Simulation summary

HSE06 hybrid DFT run on Zn2NBr (space group Pna21, #33), (100) surface, 6.2 Å slab finished: theoretical band gap = 3.3 eV; vs measured: bulk Zn2NBr (Pna21): band gap = 3.28 eV
HSE06 hybrid DFT run on Sc2ZrCoCu2Al3 (space group Amm2, #38), (010) surface, 22.6 Å slab finished: theoretical band gap = 0.0 eV
HSE06 hybrid DFT run on Mg2PbS3 (magnesium lead sulfide), thin (11-20)-oriented layer, ~8 Å thick, indexed on the ordered crystal's axes finished: theoretical band gap = 2.3 eV
HSE03 run on intermetallic V9W (space group P21/m, #11), (100) surface, 14.0 Å slab finished: theoretical band gap = 0.0 eV
HSE06 hybrid DFT run on SrRuAgP (strontium ruthenium silver phosphide) (space group P4/nmm, #129), (100) surface, 7.9 Å slab finished: theoretical band gap = 0.0 eV
r2SCAN+D3(BJ)-ATM run on ZrTiTe3 (zirconium titanium telluride) (space group P21/m, #11), (010) surface, 7.6 Å slab (remark: doubtful: the gap is so narrow that the bands may be crossed or inverted) finished: theoretical band gap = 0.1 eV
r2SCAN meta-GGA run on auricupride (AuCu3), (311) surface, 4.5 Å slab finished: theoretical band gap = 0.0 eV; vs measured: bulk AuCu3 (Pm-3m): band gap = 0 eV (a metal, no gap)
vdW-DF-cx run on MoReS2Te2 (space group Imm2, #44), (110) surface, 5.0 Å slab finished: theoretical band gap = 0.0 eV
HSEsol run on intermetallic Nb2WMo6 (space group C2/m, #12), (100) surface, 6.1 Å slab finished: theoretical band gap = 0.0 eV
r2SCAN meta-GGA run on Fe4Al3Si (iron aluminum silicide) (space group P4/mmm, #123), (110) surface, 4.0 Å slab finished: theoretical band gap = 0.0 eV
DFT-LDA run on Ba5SnS6 (space group C2/m) finished: theoretical band gap = 2.0 eV
r2SCAN meta-GGA run on intermetallic CoAu5In4 (space group Cm, #8), (010) surface, 6.6 Å slab finished: theoretical band gap = 0.0 eV